Simulation summary

IrAl3La2Ba6O15 (space group Cmc21) was studied in r2SCAN, where its volume per atom equals 15.7 Å^3/atom.

Within r2SCAN+rVV10, SrTh2N3F (space group R-3m) is found to have a volume per atom of 17.0 Å^3/atom.

Within r2SCAN, Sc6Ni2Pd5Al16 (space group I4/mmm) is found to have a volume per atom of 16.1 Å^3/atom.

palladium boride (Pd16B3) (space group C2/c) was studied in r2SCAN, where its volume per atom equals 13.9 Å^3/atom.

Within r2SCAN, praseodymium magnesium nickel oxide (Pr2MgNiO6) (space group P21/c) is found to have a volume per atom of 11.2 Å^3/atom.

tungsten oxide (WO3) (space group P-421m) was studied in r2SCAN, where its volume per atom equals 14.3 Å^3/atom. Measurements on WO3 (P21/c) find a volume of 13.22 Å³/atom (diffraction).

Within r2SCAN+rVV10, nickel manganese thorium nitride (Ni2Mn2Th5N9) (space group Immm) is found to have a volume per atom of 13.3 Å^3/atom.

Within r2SCAN, TaCu7LaBa16Te7O48 (space group Cmmm) is found to have a volume per atom of 14.0 Å^3/atom.

Within r2SCAN+rVV10, Zr12CsSi12Te8Se4I (space group Cmmm) is found to have a volume per atom of 22.5 Å^3/atom.

lead hafnium oxide (Pb3Hf2O10) (space group P21/c) was studied in r2SCAN, where its volume per atom equals 12.6 Å^3/atom.

Within r2SCAN, Sr11P6O2 (space group P-4m2) is found to have a volume per atom of 28.1 Å^3/atom.

sodium indium telluride (NaInTe2) (space group I-42d) (spin polarization neglected) was studied in r2SCAN+rVV10, where its volume per atom equals 37.2 Å^3/atom. In the lab, NaInTe2 (I4/mcm) shows a volume of 31.53 Å³/atom (diffraction).